Simulation summary

NaInO2 (sodium indate) in R-3m, structure relaxed at the r²SCAN level
functional: G0W0@PBE
calculated band gap: 3.9 eV
lab value: band gap 3.9 eV (powder)

B4C (boron carbide) in Cm, structure relaxed at the r²SCAN level
functional: an optimally tuned hybrid
calculated least direct gap: 4.44 eV
lab value: B4C (icosahedral, R-3m): band gap 2.0 eV

CrB-type scandium monosilicide
functional: r2SCAN+D3
formation energy: -0.9 eV per atom

BrCdHgS in Cmmm
functional: GGA-PBE
lattice constant a: 9.811 Å
lattice constant b: 17.677 Å
lattice constant c: 5.442 Å

CsGdHgSe3 in Cmcm
functional: r2SCAN+D3
lattice constant a: 4.274 Å
lattice constant b: 15.858 Å
lattice constant c: 11.105 Å
lab value: a = 4.276, b = 15.877, c = 11.114 Å (153 K, diffraction, on the paper's own axes)

Hf2Au in I4/mmm
functional: SCAN
volume: 20 Å³ per atom
lab value: volume 20.19 Å³/atom (diffraction)

Na2IrO3 (sodium iridate) in C2/m
functional: MS2
calculated band gap: 0.0 eV
lab value: band gap 0.34 eV (monoclinic layered honeycomb, single crystal, 130 K, angle-integrated photoemission with in-situ potassium deposition)

Ba4B11O20F in Cmc21
functional: optB86b-vdW
lattice constant a: 18.878 Å
lattice constant b: 10.679 Å
lattice constant c: 8.621 Å
lab value: a = 18.811, b = 10.715, c = 8.603 Å (296 K, diffraction, on the paper's own axes)

manganese titanate-I
functional: AM05
remark: in its own antiferromagnetic order
net magnetic moment: 0.0 μB per atom

MoO7TeZn2 in P21
functional: GGA-PBEsol
lattice constant a: 5.152 Å
lattice constant b: 8.491 Å
cell angle β: 100.29 degrees

In3Pd2 in P-3m1
functional: r²SCAN
formation energy: -0.5 eV per atom
lab value: formation enthalpy -276.1 kJ/mol (powder, 320 K, tin solution calorimetry)

orthorhombic antimony triselenide, structure relaxed with r2SCAN+rVV10
functional: QSGW
calculated least direct gap: 1.64 eV
lab value: smallest direct gap 1.17 eV (orthorhombic, 298 K)

scheelite-type sodium periodate in I41/a
functional: PBE+D3
formation energy: -0.7 eV per atom
lab value: formation enthalpy -429.28 kJ/mol (298 K)

kotoite (magnesium orthoborate)
functional: BLYP
volume: 10 Å³ per atom
lab value: volume 9.29 Å³/atom (diffraction)

Al2Os in I4/mmm
functional: r2SCAN+D3
lattice constant a: 3.144 Å
lattice constant c: 8.274 Å
lab value: a = 3.162, c = 8.302 Å

chalcopyrite zinc tin phosphide
functional: HSE
electronic permittivity: 9.60
lab value: electronic permittivity 8.08 (chalcopyrite, 300 K)